9R-barium manganese trioxide, (101̄1) surface plane
functional: the study of adsorption in HSE06 (starting from r²SCAN's structures)
ΔE_ads(H₂O) at the HSE06 level: -0.83 eV

ZnMoO4 [P2/c]
functional: HSE
calculated bandgap: 3.56 eV
observed: band gap = 3.17 eV (powder, diffuse reflectance)

Sr3ZnV12O32 [Cm]
functional: HSE
calculated bandgap: 2.42 eV

Zr₄NiP [P4/nbm]
functional: r²SCAN
heat of formation: -0.72 eV atom⁻¹

lithium fluoride, (100) surface plane
functional: r²SCAN+rVV10
ionization energy: 8.09 eV
observed: LiF (Fm-3m): ionisation energy = 12 eV (approximate value, top of F 2p valence band)

wurtzite-stannite Cu2CdGeS4 [Pmn21]
functional: r²SCAN
B0: 76 GPa

ZnIn₄P₄S [R3m], (112̄0) surface plane
functional: r²SCAN+rVV10
ionization energy: 5.43 eV

Y2Co2In [Cmmm]
functional: r²SCAN
highest magnetic moment on any atom: 1.55 Bohr magnetons
μ_0M_s: 0.00 T
magnitude of the spin polarization at the Fermi level: 0.00 %
energy gain of the FM state over the most stable alternative spin configuration: -35 meV per magnetic atom